How well do first-principles methods describe K2C3O5N4 (P21/c)?

Volume: calculated: r2SCAN meta-GGA 13.28 Å³/atom | lab: 13.35 Å³/atom (296 K, diffraction)